DFT results

* Y2PbZrO6 (R32): MACE-MPA-0 (machine-learned potential) lowest ω$_{opt}$(Γ) (< 0 if imaginary) -260.1 1/cm
* monoclinic WMoO$_6$ (P2$_1$), +1.12% shear strain between [100] and [010]: HSE06@PBE calculated minimum direct band gap 2.949 eV
* Ge2BiAsTe5 (P3m1), P3m1 order with 10% unlike pairs: rev-vdW-DF2 energy per atom referenced to the P3m1-ordered phase with 20% unlike pairs 14.21 meV atom⁻¹
* monoclinic Mg$_2$CdZnO$_4$ (C2): MACE-MPA-0 (machine-learned potential) G$_{Hill}$ 66.44 GPa, Hill-averaged Young's modulus 172.6 GPa, largest normal-mode wavenumber at the simulation cell's Brillouin-zone center 574.2 1/cm, E − E(R$\bar{3}$m ordering) 12.00 meV atom⁻¹, ν$_{VRH}$ 0.299, polycrystalline longitudinal sound velocity 6.430 km/s
* ZnO (F-43m), +1.8% shear strain between [001] and [110]: GW (G0W0@PBE) calculated energy gap 1.80 eV [lab value: unstrained ZnO (zinc blende, F-43m): band gap = 3.27 eV]
* CuPt-ordered InGaAs2 (R3m), -1.5% biaxial strain in the (0001) plane: DFT-PBE elastic strain energy 4.653 meV atom⁻¹, mean biaxial stress (tension positive) -1.857 GPa
* TaSiC2 (P3m1): DFT-PBEsol ΔE$_f$ 0.03 eV atom⁻¹
* Cu (Fm-3m), +0.8% biaxial strain in the (001) plane: DFT-PBEsol D(E) averaged from about 0.2 eV below to about 0.2 eV above E$_F$ 0.296 states/eV per atom, Fermi velocity averaged over the Fermi surface 10.97 10⁵ m/s, elastic strain energy 0.602 meV atom⁻¹, mean biaxial stress (tension positive) 1.009 GPa
* tetragonal CaMgTe$_2$Se$_8$ (I$\bar{4}$): DFT-PBEsol ΔE$_f$ -0.29 eV atom⁻¹
* hexagonal ScN (P6$_3$mc), on the lattice of InN: B3LYP calculated minimum direct band gap 4.532 eV [lab value: unstrained ScN (rock-salt, Fm-3m): smallest direct gap = 2.1 eV]
* hexagonal MoReS$_2$Se$_2$ (P$\bar{6}$m2): optB88-vdW (remark: without LO-TO splitting) highest phonon wavenumber at q = 0 (without LO–TO splitting) 438 1/cm
* wurtzite InSb: PBE+D3(BJ) volume per atom 35.0 Å³ per atom [lab value: InSb (F-43m): volume = 33.85 Å³/atom (diffraction)]
* ZrPtS$_4$, 2D sheet, -2% uniaxial strain in its plane, at right angles to a shortest lattice vector: HSE06@PBE calculated minimum direct band gap 1.920 eV
* rhombohedral VHfCN (R3m), +2% uniaxial strain along [1-100]: DFT (LDA) D(E) averaged from about 0.2 eV below to about 0.2 eV above E$_F$ 0.457 states/eV per atom, Fermi velocity averaged over the Fermi surface 3.980 10⁵ m/s
* monoclinic TiGe$_3$Si$_2$N$_8$ (Pm): PET-MAD-S 1.6 (machine-learned potential) (remark: without LO-TO splitting) highest phonon wavenumber at q = 0 (without LO–TO splitting) 981 1/cm
* orthorhombic CoVS$_4$ (Cmmm): TPSS D(E) averaged from about 0.2 eV below to about 0.2 eV above E$_F$ 0.607 states/eV per atom
* Ga2Al3P2As3 (Cm), +3.6% biaxial strain in the (001) plane: DFT-PBE distance from phosphorus to the furthest atom in its first coordination sphere 2.450 angstrom, relative change in the (001) interplanar spacing -3.071 %
* hexagonal ZnTe (P6$_4$22): optB88-vdW volume per atom 27.3 Å³ per atom [lab value: ZnTe (F-43m): volume = 28.22 Å³/atom (diffraction)]
* orthorhombic Sc$_3$InN$_4$ (Pmmm): DFT-PBEsol volume per atom 11.6 Å³ per atom
* WS3 (P4/nmm): PET-MAD-S 1.6 (machine-learned potential) G$_{Hill}$ 23.56 GPa, Hill-averaged Young's modulus 59.96 GPa, elastic tensor component C$_{11}$ 136.4 GPa, elastic tensor component C$_{12}$ 85.33 GPa, elastic tensor component C$_{13}$ 16.21 GPa, elastic tensor component C$_{33}$ 29.65 GPa
* rhombohedral MoCo (R$\bar{3}$m): DFT-r2SCAN (remark: not the ground state) D(E) averaged from about 0.2 eV below to about 0.2 eV above E$_F$ 0.814 states/eV per atom, Fermi velocity averaged over the Fermi surface 5.155 10⁵ m/s, spin polarization ratio near the Fermi energy -2.25 %, highest spin moment of any atom 1.738 Bohr magnetons
* cubic NaAg$_2$ (Fd$\bar{3}$m): DFT-r2SCAN volume per atom 20.7 Å³ per atom [lab value: volume = 20.72 Å³/atom (diffraction)]
* AlF3 (Pm-3m), +1.5% biaxial strain in the (111) plane, other dimensions held: GW (G0W0@PBEsol) calculated minimum direct band gap 13.04 eV [lab value: unstrained AlF3 (R-3c): band gap = 11.0 eV (approximate value)]
* orthorhombic In$_2$Ga$_3$AlSb$_6$ (Pmm2), +1.2% biaxial strain in the (100) plane: DFT-PBEsol (remark: doubtful) elastic strain energy 2.433 meV atom⁻¹
* tetragonal CsCuTiN$_2$ (P$\bar{4}$m2): DFT-PBEsol ρ 5.253 g/cm3, average nearest-neighbor distance ⟨d$_{NN}$⟩ 2.215 angstrom, cell parameter a 3.584 angstrom, length of lattice vector c 6.702 angstrom, average distance from the Cs site to its 10 nearest neighbors 3.312 angstrom
* ScTi6Nb (P-6m2), +3% shear strain between [1-100] and [0001]: MACE-MPA-0 (machine-learned potential) elastic strain energy 1.581 meV atom⁻¹, shearing stress 0.944 GPa
* rock-salt LaS (Fm-3m): PBE+D3(BJ) D(E) averaged from about 0.2 eV below to about 0.2 eV above E$_F$ 0.558 states/eV per atom, Fermi velocity averaged over the Fermi surface 7.084 10⁵ m/s, G$_{Hill}$ 42.82 GPa, Hill-averaged Young's modulus 110.5 GPa, elastic tensor component C$_{11}$ 220.5 GPa, elastic tensor component C$_{12}$ 21.45 GPa
* SnGe4Si (Imm2): SevenNet-l3i5 (machine-learned potential) volume per atom 24.8 Å³ per atom
* B20 PtAl (P213), at 12 GPa: EAM (force field) volume per atom 14.3 Å³ per atom
* HfS$_2$, 2D sheet, +3% uniaxial strain in its plane, at right angles to a shortest lattice vector, other dimensions held: DFT-HSE06 calculated minimum direct band gap 2.789 eV
* SnGe3 (P3m1), +1.5% shear strain between [1-100] and [11-20]: PET-MAD-S 1.6 (machine-learned potential) elastic strain energy 0.475 meV atom⁻¹, shearing stress 0.414 GPa
* SrSnS3 (Pnma): MACE-MPA-0 (machine-learned potential) volume per atom 24.3 Å³ per atom